Computed values

DFT-PBE predicts that trigonal Si₃C₂Sn (P3m1, #156) has a theoretical bandgap energy of 0.00 eV.
DFT-PBEsol predicts that GeSiO4 (Pmn21) has a cell volume per atom of 8.6 Å3/atom.
HSE03 gives cubic MgMn₂S₄ (Fd3̄m, #227) (remark: doubtful: the run may have ended in a false, metastable or unconverged electronic or spin state) a net magnetic moment μ of 0.57 μ_B/atom.
DFT-PBEsol predicts that tetragonal YAgTe₂ (P4̄2₁m, #113) (+1% uniaxial strain along [110]) (remark: doubtful) has an average electronic part of the relative permittivity of 12.10 and an orientationally averaged refractive index in the long-wavelength limit of 3.479.
MACE-MPA-0 (machine-learned potential) gives orthorhombic MgHg₂O₃ (Cmc2₁, #36) (remark: without LO-TO splitting) a top zone-centre optical mode of 506 cm⁻¹.
MACE-MPA-0 (machine-learned potential) gives trigonal SnSiC₂ (P3m1, #156) a G_VRH of 82.47 GPa, a VRH Young's modulus of 212.7 GPa, a second-order elastic constant C11 of 282.2 GPa, a second-order elastic constant C12 of 107.3 GPa, a second-order elastic constant C13 of 95.00 GPa and a second-order elastic constant C33 of 363.0 GPa.
PET-OMat-S (machine-learned potential) gives rhombohedral RbLaS₂ (R3̄m, #166) (-1% biaxial strain in the (0001) plane) a softest optical mode frequency at q = 0 (negative if unstable) of 63.62 cm⁻¹.
DFT (LDA) gives B-vanadium pentoxide a directionally averaged hole effective mass (harmonic mean) of 1.898 m_e.
DFT-PBE predicts that Mn2PdZn (P4/mmm) (remark: not the ground state; without LO-TO splitting) has a top zone-centre optical mode of 219 cm⁻¹.
HSE06@PBE gives tetragonal barium orthostannate (I4/mmm, #139) (on the lattice of Ba2PbO4) a theoretical bandgap energy of 3.81 eV.
DFT-r2SCAN predicts that orthorhombic ThCoSn₄ (Cmcm, #63) (on the lattice of ThCoGa4) has a N(E) within ~0.4 eV of E_F of 0.458 states/eV per atom.
revPBE gives trigonal MoRuN₂ (P3m1, #156) (at 20 GPa) a N(E) within ~0.2 eV of E_F of 0.672 states/eV per atom.
GFN1-xTB (tight binding) predicts that monoclinic GeSi₂ (Cm, #8) has a cell volume per atom of 22.7 Å3/atom.
DFT-PBE gives Ni3Ag (Cmmm) a net magnetic moment μ of 0.38 μ_B/atom.
PET-OMAD-S (machine-learned potential) predicts that hexagonal ScTaInC (P6₃mc, #186) has a ΔH_f of -0.62 eV atom⁻¹.
DFT-PBEsol predicts that orthorhombic InSbSe₄ (Cmmm, #65) has a N(E) within ~0.2 eV of E_F of 0.544 states/eV per atom.
DFT-PBE predicts that brookite (titanium dioxide) (+3% biaxial strain in the (100) plane, other dimensions held) has a softest optical mode frequency at q = 0 (negative if unstable) of 35.76 cm⁻¹.
PET-OMat-S (machine-learned potential) predicts that trigonal In₇AlN₃Sb₅ (P3m1, #156) (remark: without LO-TO splitting) has a top zone-centre optical mode of 714 cm⁻¹.
PET-OMat-S (machine-learned potential) gives L10 iron palladium (P4/mmm, #123) (at 7.5 GPa) a cell volume per atom of 12.6 Å3/atom.
PW91 gives rhombohedral Pt₄GeSi₃ (R3m, #160) a N(E) within ~0.2 eV of E_F of 0.209 states/eV per atom.
DFT-PBE gives cubic cesium lead iodide (Pm3̄m, #221) a Hill-averaged Poisson ratio of 0.298, a polycrystalline longitudinal sound velocity of 2.336 km s⁻¹, a polycrystalline shear wave velocity of 1.252 km s⁻¹ and an elastic Debye temperature θ_D of 110.9 K.
DFT (LDA) gives β-diniobium nitride (-3.6% biaxial strain in the (0001) plane) an out-of-plane strain normal to (0001) of 3.376 %.
DFT-PBE gives monoclinic HfTi₂N₃ (C2/m, #12) a cell volume per atom of 10.3 Å3/atom.
DFT-PBE gives rhombohedral Co₂Ni₂Al₃ (R3̄m, #166) (+1.2% biaxial strain in the (0001) plane) a net magnetic moment μ of 0.38 μ_B/atom.
HSE06@PBE gives PbCd5S3Se3 (Cm) (+1.5% shear strain between [100] and [010]) a theoretical bandgap energy of 1.51 eV.
LAK predicts that tetragonal Si₂C₃ (I4̄m2, #119) has an electron effective mass of 0.38 m_e.
r²SCAN+D3(BJ) predicts that Sb2I2F11 (C2) (remark: doubtful) has an a of 13.12 Å and a lattice parameter c of 4.899 Å. In experiments on Sb2I2F11 (C2), a = 13.283, b = 8.314, c = 5.571 Å (single crystal, single-crystal X-ray diffraction, on the paper's own axes).
PET-OMat-S (machine-learned potential) predicts that MnPdNi2 (Pmmm) has a ΔH_f of -0.06 eV atom⁻¹.
CHGNet 0.3.0 (machine-learned potential) gives lanthanum dititanate pyrochlore (+1.5% uniaxial strain along [110]) a strain-induced change in total energy of 1.475 meV per atom and a tension-positive uniaxial stress of 2.357 GPa.
DFT-PBE gives monoclinic HfSnO₄ (P2₁/c, #14) a cell volume per atom of 12.9 Å3/atom.
DFT-PBEsol gives trigonal Ta₂Si₆CGe₇ (P3m1, #156) a N(E) within ~0.4 eV of E_F of 0.595 states/eV per atom.
rSCAN predicts that In2Ga3P3As2 (Cm) (-2.25% biaxial strain in the (100) plane) has a theoretical direct gap E_g,dir of 1.016 eV.